Formula & Space group & System & Functional & Theoretical direct gap E$_g$,dir [eV] & lab value \\
\hline
monoclinic Cu$_3$RbS$_2$ & C2/m & on the lattice of KCu3S2 & DFT-PBEsol & 0.601 & - \\
tetragonal Al$_2$As$_2$InP & I$\bar{4}$m2 & at 0.5 GPa & DFT-PBE & 1.255 & - \\
rhombohedral Ba$_2$BiO$_6$Ta & - & -1% biaxial strain in the (0001) plane & vdW-DF2 & 2.796 & Ba2BiO6Ta (R-3): band gap 3.2 eV (film, 40 nm, optical absorption) \\
CuBiSeCl2 & Cmcm & on the lattice of CuBiSCl2 & DFT-HSE06 & 1.920 & unstrained CuBiSeCl2 (Pnma): band gap 1.33 eV (powder, 300 K, diffuse reflectance) \\